Computed values

CdCl2-type MgCl2 (+1.2% equibiaxial strain in (0001)) was studied in PBE+D2, where its lowest optical phonon at the zone centre (negative if imaginary) equals 148.8 cm⁻¹.
NaTlSb2Se4 (C2/m, no. 12) was studied in SevenNet-0 (machine-learned potential), where its lowest optical phonon at the zone centre (negative if imaginary) equals 30.78 cm⁻¹.
Within r²SCAN, L10 NiFe (P4/mmm, no. 123) is found to have a lowest optical phonon at the zone centre (negative if imaginary) of 211.6 cm⁻¹.
Within PBE, vacancy-ordered double perovskite Cs2SnCl6 (Fm-3m, no. 225) (-1% equibiaxial strain in (001)) is found to have a lowest optical phonon at the zone centre (negative if imaginary) of 39.13 cm⁻¹, a mean electronic relative permittivity of 2.726 and a long-wavelength refractive index (mean over directions) of 1.651. In the lab, unstrained Cs2SnCl6 (Fm-3m) shows a refractive index of 1.672 (powder, at 589 nm, grain immersion in white light).
Within Tersoff (force field), Ge5Si9 (Cm) is found to have a lowest optical phonon at the zone centre (negative if imaginary) of 103.5 cm⁻¹.
ordered Cd0.5Zn0.5Te (P3m1, no. 156) (+1.5% equibiaxial strain in (0001)) was studied in bond-order (force field), where its lowest optical phonon at the zone centre (negative if imaginary) equals 62.62 cm⁻¹.
Co3Fe (Pm-3m, no. 221) was studied in SevenNet-l3i5 (machine-learned potential), where its lowest optical phonon at the zone centre (negative if imaginary) equals 137.7 cm⁻¹.
Within PBE+D3(BJ), ordered W0.5Mo0.5S2 (Pm, no. 6) (+1.5% equibiaxial strain in (001)) is found to have a lowest optical phonon at the zone centre (negative if imaginary) of 144.2 cm⁻¹, a mean electronic relative permittivity of 12.70 and a long-wavelength refractive index (mean over directions) of 3.564.
wurtzite GaN (P63mc) (-1.5% biaxial strain in the (11-20) plane) was studied in PET-MAD-S 1.6 (machine-learned potential), where its lowest optical phonon at the zone centre (negative if imaginary) equals 141.2 cm⁻¹.
Within PET-OMAD-S (machine-learned potential), InGaO3 (R3c) is found to have a lowest optical phonon at the zone centre (negative if imaginary) of 133.3 cm⁻¹.
wurtzite InP (P63mc, no. 186) (shear strain of +2.25% between the [11-20] and [1-100] directions) was studied in PET-OMat-S (machine-learned potential), where its lowest optical phonon at the zone centre (negative if imaginary) equals 52.67 cm⁻¹.
HfSnO4 (Cmmm, no. 65) (+2% equibiaxial strain in (001)) was studied in LDA, where its lowest optical phonon at the zone centre (negative if imaginary) equals 119.7 cm⁻¹ and its mean electronic relative permittivity equals 4.600.
CuBiO2 (R-3m) was studied in MACE-MPA-0 (machine-learned potential), where its lowest optical phonon at the zone centre (negative if imaginary) equals -155.5 cm⁻¹.
ordered Ga0.75Al0.25As (Pmm2, no. 25) was studied in PBEsol, where its lowest optical phonon at the zone centre (negative if imaginary) equals 71.20 cm⁻¹.
Within Tersoff (force field), GeSi2 (I-4m2, no. 119) (-0.5% equibiaxial strain in (001)) is found to have a lowest optical phonon at the zone centre (negative if imaginary) of 150.5 cm⁻¹.
SrMgHfTiO6 (Pmmm, no. 47) was studied in MACE-MPA-0 (machine-learned potential), where its lowest optical phonon at the zone centre (negative if imaginary) equals -239.1 cm⁻¹.
3R-CuRhO2 (+3% equibiaxial strain in (0001)) was studied in SevenNet-0 (machine-learned potential), where its lowest optical phonon at the zone centre (negative if imaginary) equals 94.91 cm⁻¹.
witherite (BaCO3) was studied in PBEsol, where its lowest optical phonon at the zone centre (negative if imaginary) equals 73.47 cm⁻¹, its mean electronic relative permittivity equals 2.892 and its long-wavelength refractive index (mean over directions) equals 1.701. Measurements on BaCO3 (Pnma) find a refractive index of 1.6 (pigment).
Within SevenNet-0 (machine-learned potential), Na3Cl2Br (P-6m2) is found to have a lowest optical phonon at the zone centre (negative if imaginary) of 52.47 cm⁻¹.
ordered Ga0.5Al0.5N (P3m1, no. 156) ((11-20) in-plane biaxial strain of +2%, no out-of-plane cell relaxation) was studied in PBEsol, where its lowest optical phonon at the zone centre (negative if imaginary) equals 181.4 cm⁻¹, its mean electronic relative permittivity equals 5.277 and its long-wavelength refractive index (mean over directions) equals 2.297. In experiments on Ga0.5Al0.5N (alloy, P63mc), the electronic permittivity is 4.4 (film, in the basal plane, infrared ellipsometry).
Within rigid-ion Morse (force field), MgTiO3 (R3m) is found to have a lowest optical phonon at the zone centre (negative if imaginary) of 95.02 cm⁻¹.
cuprite (Cu2O) (+1.6% equibiaxial strain in (001)) was studied in CHGNet 0.3.0 (machine-learned potential), where its lowest optical phonon at the zone centre (negative if imaginary) equals -66.52 cm⁻¹.
Within PBEsol, ordered SrHf0.5Ti0.5O3 (Amm2, no. 38) is found to have a lowest optical phonon at the zone centre (negative if imaginary) of 72.53 cm⁻¹.
2H-SiC (-2% equibiaxial strain in (11-20)) was studied in MACE-MPA-0 (machine-learned potential), where its lowest optical phonon at the zone centre (negative if imaginary) equals 257.8 cm⁻¹.
alpha-Zr (P63/mmc, no. 194) was studied in PET-MAD-S 1.6 (machine-learned potential), where its lowest optical phonon at the zone centre (negative if imaginary) equals 88.20 cm⁻¹.
Within PET-OMAD-S (machine-learned potential), VMo4Si10 (I4/mmm, no. 139) is found to have a lowest optical phonon at the zone centre (negative if imaginary) of 84.58 cm⁻¹.
MoPtS4 (P-6m2, no. 187) was studied in rVV10, where its lowest optical phonon at the zone centre (negative if imaginary) equals 22.67 cm⁻¹.
ThNi2Ge2 (I4/mmm, no. 139) was studied in SevenNet-l3i5 (machine-learned potential), where its lowest optical phonon at the zone centre (negative if imaginary) equals -39.59 cm⁻¹.
Within r²SCAN, LiOH (R3m) is found to have a lowest optical phonon at the zone centre (negative if imaginary) of 365.6 cm⁻¹ and a mean electronic relative permittivity of 2.408.
Within r²SCAN, a nanosheet of PbBr2 is found to have a lowest optical phonon at the zone centre (negative if imaginary) of 59.81 cm⁻¹.
Within PBEsol, HfN (P63/mmc) (+2.4% uniaxial strain along [0001]) is found to have a lowest optical phonon at the zone centre (negative if imaginary) of 124.7 cm⁻¹.
hcp Pd (P63/mmc) was studied in PBE, where its lowest optical phonon at the zone centre (negative if imaginary) equals 67.05 cm⁻¹.